{"formula": "CoNi5O6", "sg": "P-3m1", "xc": "DFT (PBEsol)", "lattice parameter a [angstrom]": 2.903, "unit-cell parameter c [angstrom]": 14.47, "mass density [g/cc]": 7.052, "average nearest-neighbour interatomic distance [angstrom]": 2.061, "minimum distance from Co to its nearest neighbors [angstrom]": 2.095, "longest Co–neighbour distance in the first coordination sphere [angstrom]": 2.095}
{"formula": "YSc₂AlN₄", "sg": "C2/m", "case": "-2% (100) biaxial strain", "xc": "DFT (PBE)", "lattice parameter a [angstrom]": 10.71, "b-axis lattice constant [angstrom]": 3.135, "unit-cell parameter c [angstrom]": 5.479, "mass density [g/cc]": 4.787, "average nearest-neighbour interatomic distance [angstrom]": 2.185, "minimum distance from Y to its nearest neighbors [angstrom]": 2.311}
{"formula": "Pt₆GeSi₂", "sg": "P31m", "case": "under an applied pressure of 8 GPa", "xc": "DFT (PBEsol)", "lattice parameter a [angstrom]": 6.557, "unit-cell parameter c [angstrom]": 3.438, "mass density [g/cc]": 16.85, "average nearest-neighbour interatomic distance [angstrom]": 2.423, "minimum distance from Pt to its nearest neighbors [angstrom]": 2.350, "longest Pt–neighbour distance in the first coordination sphere [angstrom]": 2.844}
{"formula": "Cu2CdSnO4", "sg": "P-3m1", "case": "+3.6% biaxial strain in the (0001) plane", "xc": "DFT (PBEsol)", "lattice parameter a [angstrom]": 3.534, "unit-cell parameter c [angstrom]": 11.19, "mass density [g/cc]": 5.795, "average nearest-neighbour interatomic distance [angstrom]": 1.902, "minimum distance from Cu to its nearest neighbors [angstrom]": 1.750, "longest Cu–neighbour distance in the first coordination sphere [angstrom]": 1.834}
{"formula": "WMo₃Se₂Te₆", "sg": "Pm", "case": "+1% (001) biaxial strain", "xc": "rev-vdW-DF2", "lattice parameter a [angstrom]": 6.075, "b-axis lattice constant [angstrom]": 3.512, "unit-cell parameter c [angstrom]": 13.82, "mass density [g/cc]": 7.858, "average nearest-neighbour interatomic distance [angstrom]": 2.645, "minimum distance from Se to its nearest neighbors [angstrom]": 2.548}
{"formula": "Mg2ScTa", "sg": "Pmm2", "case": "+0.8% biaxial strain in the (001) plane", "xc": "DFT (PBEsol)", "lattice parameter a [angstrom]": 2.925, "b-axis lattice constant [angstrom]": 5.317, "unit-cell parameter c [angstrom]": 5.213, "mass density [g/cc]": 5.622, "average nearest-neighbour interatomic distance [angstrom]": 2.918, "minimum distance from Sc to its nearest neighbors [angstrom]": 2.925}
{"formula": "ordered Ge₀.₅Si₀.₅O₂", "sg": "C2", "xc": "DFT (PBE)", "lattice parameter a [angstrom]": 5.046, "b-axis lattice constant [angstrom]": 8.984, "unit-cell parameter c [angstrom]": 8.544, "mass density [g/cc]": 2.826, "average nearest-neighbour interatomic distance [angstrom]": 1.658, "β (conventional cell) [°]": 91.40}
{"formula": "BST50", "sg": "P4mm", "case": "+3% (001) biaxial strain", "xc": "DFT (PBEsol)", "lattice parameter a [angstrom]": 4.047, "unit-cell parameter c [angstrom]": 7.735, "mass density [g/cc]": 5.462, "average nearest-neighbour interatomic distance [angstrom]": 2.137, "minimum distance from Sr to its nearest neighbors [angstrom]": 2.761, "longest Sr–neighbour distance in the first coordination sphere [angstrom]": 2.861}
{"formula": "ScBiFe₂O₆", "sg": "C2/m", "xc": "DFT (PBEsol)", "lattice parameter a [angstrom]": 5.000, "b-axis lattice constant [angstrom]": 5.671, "unit-cell parameter c [angstrom]": 7.367, "mass density [g/cc]": 7.353, "average nearest-neighbour interatomic distance [angstrom]": 1.968, "β (conventional cell) [°]": 93.59}
{"formula": "Sr₂TiRuO₆", "sg": "I4/m", "xc": "DFT (PBE)", "lattice parameter a [angstrom]": 5.576, "unit-cell parameter c [angstrom]": 7.912, "mass density [g/cc]": 5.673, "average nearest-neighbour interatomic distance [angstrom]": 2.111}
{"formula": "antimony selenide", "sg": "Pnma", "case": "-1.5% (100) biaxial strain", "xc": "PBE+D3(BJ)", "lattice parameter a [angstrom]": 11.86, "b-axis lattice constant [angstrom]": 3.929, "unit-cell parameter c [angstrom]": 11.14, "mass density [g/cc]": 6.145, "average nearest-neighbour interatomic distance [angstrom]": 2.695, "minimum distance from Sb to its nearest neighbors [angstrom]": 2.651, "experimental value": "Sb2Se3 (Pnma): a = 11.781, b = 3.977, c = 11.631 Å (powder X-ray diffraction, on the paper's own axes); unstrained Sb2Se3 (orthorhombic, Pnma): density = 5.81 g/cm³ (298 K)"}
{"formula": "CuPt-type In₀.₅Ga₀.₅As", "case": "-1% (0001) biaxial strain", "xc": "DFT (PBE)", "lattice parameter a [angstrom]": 4.181, "unit-cell parameter c [angstrom]": 20.84, "mass density [g/cc]": 5.278, "average nearest-neighbour interatomic distance [angstrom]": 2.530, "minimum distance from In to its nearest neighbors [angstrom]": 2.614, "longest In–neighbour distance in the first coordination sphere [angstrom]": 2.674}
{"formula": "nickel orthotellurate", "sg": "R3", "case": "-1% (0001) biaxial strain", "xc": "DFT (r2SCAN)", "lattice parameter a [angstrom]": 5.046, "unit-cell parameter c [angstrom]": 13.89, "mass density [g/cc]": 6.500, "average nearest-neighbour interatomic distance [angstrom]": 1.962, "minimum distance from Te to its nearest neighbors [angstrom]": 1.922, "longest Te–neighbour distance in the first coordination sphere [angstrom]": 1.968, "experimental value": "unstrained Ni3TeO6 (R3): a = 5.109, c = 13.767 Å (292 K, X-ray diffraction)"}
{"formula": "MgHg₃S₃Se", "sg": "Pm", "xc": "DFT (PBE)", "lattice parameter a [angstrom]": 6.931, "b-axis lattice constant [angstrom]": 4.247, "unit-cell parameter c [angstrom]": 7.308, "mass density [g/cc]": 6.185, "average nearest-neighbour interatomic distance [angstrom]": 2.557, "β (conventional cell) [°]": 90.00}
{"formula": "FeZn₃C₄", "sg": "Immm", "case": "under an applied pressure of 12 GPa", "xc": "DFT (PBEsol)", "lattice parameter a [angstrom]": 3.360, "b-axis lattice constant [angstrom]": 4.220, "unit-cell parameter c [angstrom]": 10.37, "mass density [g/cc]": 6.777, "average nearest-neighbour interatomic distance [angstrom]": 1.738, "minimum distance from Zn to its nearest neighbors [angstrom]": 2.132}
{"formula": "dinickel germanide", "sg": "P6₃/mmc", "case": "+1% [0001] uniaxial strain", "xc": "DFT (PBEsol)", "lattice parameter a [angstrom]": 3.968, "unit-cell parameter c [angstrom]": 5.067, "mass density [g/cc]": 9.136, "average nearest-neighbour interatomic distance [angstrom]": 2.372, "minimum distance from Ni to its nearest neighbors [angstrom]": 2.291, "longest Ni–neighbour distance in the first coordination sphere [angstrom]": 2.618, "experimental value": "unstrained Ni2Ge (NiAs type, P63/mmc): a = 3.95, c = 5.04 Å (composition may deviate from nominal)"}
{"formula": "Si₆C₅Ge", "sg": "P3m1", "case": "under an applied pressure of 4.5 GPa", "xc": "rev-vdW-DF2", "lattice parameter a [angstrom]": 3.035, "unit-cell parameter c [angstrom]": 17.84, "mass density [g/cc]": 3.515, "average nearest-neighbour interatomic distance [angstrom]": 1.919, "minimum distance from C to its nearest neighbors [angstrom]": 1.863, "longest C–neighbour distance in the first coordination sphere [angstrom]": 1.898}
{"formula": "zirconia", "sg": "P4₂/nmc", "case": "-1.6% (001) biaxial strain", "xc": "DFT (PBEsol)", "lattice parameter a [angstrom]": 3.529, "unit-cell parameter c [angstrom]": 5.215, "mass density [g/cc]": 6.299, "average nearest-neighbour interatomic distance [angstrom]": 2.061, "minimum distance from O to its nearest neighbors [angstrom]": 2.061, "longest O–neighbour distance in the first coordination sphere [angstrom]": 2.061, "experimental value": "unstrained ZrO2 (tetragonal, P42/nmc): a = 5.11 Å (face-centred fluorite-type cell), density = 6.1 g/cm³ (theoretical density)"}
{"formula": "GdNi₂Ga₃", "sg": "Cmcm", "xc": "PBE+U", "lattice parameter a [angstrom]": 9.609, "b-axis lattice constant [angstrom]": 7.879, "unit-cell parameter c [angstrom]": 5.171}
{"formula": "stannite copper cadmium tin selenide", "sg": "I4̄2m", "case": "under an applied pressure of 2 GPa", "xc": "DFT (r2SCAN)", "lattice parameter a [angstrom]": 5.799, "unit-cell parameter c [angstrom]": 11.34, "mass density [g/cc]": 5.870, "average nearest-neighbour interatomic distance [angstrom]": 2.446, "minimum distance from Se to its nearest neighbors [angstrom]": 2.395, "longest Se–neighbour distance in the first coordination sphere [angstrom]": 2.637, "experimental value": "Cu2CdSnSe4 (tetragonal, I-42m) at ambient pressure: a = 5.832 Å, density = 5.78 g/cm³ (calculated from X-ray cell)"}
{"formula": "beryllium", "sg": "P6₃/mmc", "case": "-0.8% (0001) biaxial strain", "xc": "DFT (PBEsol)", "lattice parameter a [angstrom]": 2.239, "unit-cell parameter c [angstrom]": 3.562, "mass density [g/cc]": 1.936, "average nearest-neighbour interatomic distance [angstrom]": 2.201, "minimum distance from Be to its nearest neighbors [angstrom]": 2.201, "longest Be–neighbour distance in the first coordination sphere [angstrom]": 2.239, "experimental value": "unstrained Be (P63/mmc): density = 1848 kg/m³ (standard conditions); unstrained Be (α, hP2, P63/mmc): a = 2.286, c = 3.584 Å (298 K)"}
{"formula": "Fe₃Co₃Pb₂C₂", "sg": "Pmmm", "case": "+1.5% (100) biaxial strain", "xc": "DFT (PBEsol)", "lattice parameter a [angstrom]": 3.809, "b-axis lattice constant [angstrom]": 3.922, "unit-cell parameter c [angstrom]": 7.850, "mass density [g/cc]": 11.08, "average nearest-neighbour interatomic distance [angstrom]": 2.091, "minimum distance from Fe to its nearest neighbors [angstrom]": 1.905}
{"formula": "MgSiTe₃", "case": "2D sheet", "xc": "DFT (PBE)", "lattice parameter a [angstrom]": 3.926, "average nearest-neighbour interatomic distance [angstrom]": 2.787, "thickness d from the bottommost to the topmost atom [angstrom]": 7.045}
{"formula": "Zr₂Ni", "sg": "I4/mcm", "case": "+2.4% (001) biaxial strain", "xc": "DFT (LDA)", "lattice parameter a [angstrom]": 6.521, "unit-cell parameter c [angstrom]": 4.961, "mass density [g/cc]": 7.594, "average nearest-neighbour interatomic distance [angstrom]": 2.654, "minimum distance from Zr to its nearest neighbors [angstrom]": 2.741, "longest Zr–neighbour distance in the first coordination sphere [angstrom]": 3.457, "experimental value": "unstrained Zr2Ni (CuAl2 (C16) type, I4/mcm): a = 6.483, c = 5.267 Å (298 K); unstrained Zr2Ni (I4/mcm): density = 7.234 g/cm³ (single crystal, 293 K)"}